1. CSiSn (Imm2), +2.4% biaxial strain in the (001) plane: CHGNet 0.3.0 (machine-learned potential) (remark: without LO-TO splitting) top optical phonon 628 cm-1
2. GeLi2S2Se2Sr (C2), +2% biaxial strain in the (001) plane, other dimensions held: r²SCAN (remark: without LO-TO splitting) top optical phonon 375 cm-1
3. La4Sc (R-3m), at 2 GPa: GGA-PBEsol (remark: without LO-TO splitting) top optical phonon 156 cm-1
4. GaI4Na (I-4): GGA-PBEsol (remark: without LO-TO splitting) top optical phonon 219 cm-1
5. FePdCu2 (P4mm), +2% uniaxial strain along [100]: EAM (force field) (remark: without LO-TO splitting) top optical phonon 259 cm-1
6. Au2CuIn (I4/mmm): PET-OMat-S (machine-learned potential) (remark: without LO-TO splitting) top optical phonon 149 cm-1
7. BaAgAuF6 (C2), +6.75% shear strain between [001] and [010]: HSE (remark: without LO-TO splitting) top optical phonon 625 cm-1
8. MoN2Nb (Pmc21): GGA-PBEsol (remark: without LO-TO splitting) top optical phonon 599 cm-1
9. CuSnZr (P63/mmc): GGA-PBEsol (remark: without LO-TO splitting) top optical phonon 226 cm-1
10. MgMoN2 (P63/mmc), -2% uniaxial strain along [0001]: GGA-PBEsol (remark: without LO-TO splitting) top optical phonon 799 cm-1
11. Ag2AsBa2Sn (P-6m2): MACE-MPA-0 (machine-learned potential) (remark: without LO-TO splitting) top optical phonon 142 cm-1
12. GeHf2Nb2Si (P4mm): GGA-PBEsol (remark: without LO-TO splitting) top optical phonon 374 cm-1
13. As2Ca (C2/m): SevenNet-0 (machine-learned potential) (remark: without LO-TO splitting) top optical phonon 198 cm-1
14. silver chloride (AgCl) (P63/mmc): PBEsol+D3(BJ) (remark: without LO-TO splitting) top optical phonon 244 cm-1; vs observed: AgCl (Fm-3m): highest zone-centre phonon = 105 cm⁻¹ (290 K, far-infrared reflection)
15. AlAs4Ga2In (Pmm2), +1.6% biaxial strain in the (001) plane: PET-OMAD-S (machine-learned potential) (remark: without LO-TO splitting) top optical phonon 350 cm-1
16. B2 CoSc: HSE (remark: without LO-TO splitting) top optical phonon 230 cm-1
17. MoO8V2 (Cmm2), -2.25% uniaxial strain along [010], other dimensions held: GGA-PBEsol (remark: without LO-TO splitting) top optical phonon 983 cm-1
18. KGaSnS4 (I-4), +1.5% biaxial strain in the (001) plane, other dimensions held: r²SCAN (remark: without LO-TO splitting) top optical phonon 364 cm-1
19. Ag2CdSSnTe3 (Cm): r²SCAN (remark: without LO-TO splitting) top optical phonon 294 cm-1
20. Mn2FeAl3 (P4/mmm): GGA-PBEsol (remark: without LO-TO splitting) top optical phonon 366 cm-1
21. Li2RuIn (F-43m): LDA (remark: without LO-TO splitting) top optical phonon 407 cm-1
22. Sr2In2Si2PN5 (P1): GGA-PBEsol (remark: without LO-TO splitting) top optical phonon 884 cm-1
23. magnesium boron nitride (Mg3BN3) (P4/mmm), -1.5% biaxial strain in the (001) plane: vdW-DF-cx (remark: without LO-TO splitting) top optical phonon 1734 cm-1
24. Al3PtRu2 (Cmmm), at 1.5 GPa: HSE03 (remark: without LO-TO splitting) top optical phonon 358 cm-1
25. gallium(II) sulfide (GaS) (Pnnm), +2% uniaxial strain along [100]: GGA-PBEsol (remark: without LO-TO splitting) top optical phonon 389 cm-1; vs observed: unstrained GaS (β, P63/mmc): highest zone-centre phonon = 360.6 cm⁻¹ (single crystal, 298 K, A1g, highest Raman-active mode, Raman scattering)
26. W2Mo4RuCu (Pmmm): GGA-PBEsol (remark: without LO-TO splitting) top optical phonon 276 cm-1
27. AlBaN3Si (P21): PET-MAD-S 1.6 (machine-learned potential) (remark: without LO-TO splitting) top optical phonon 944 cm-1
28. W3Zn2CdMg6 (Fmmm): r²SCAN (remark: without LO-TO splitting) top optical phonon 347 cm-1
29. Mg3Zr2 (R-3m): GGA-PBEsol (remark: without LO-TO splitting) top optical phonon 247 cm-1
30. Cs4Na2Li2TeSe3 (Fmm2): HSE (remark: without LO-TO splitting) top optical phonon 277 cm-1
31. Sr2Ru2NiIrAs4 (C222), -3.6% biaxial strain in the (010) plane: GGA-PBEsol (remark: without LO-TO splitting) top optical phonon 303 cm-1
32. Al3Co5 (Im-3m): MACE-MPA-0 (machine-learned potential) (remark: without LO-TO splitting) top optical phonon 373 cm-1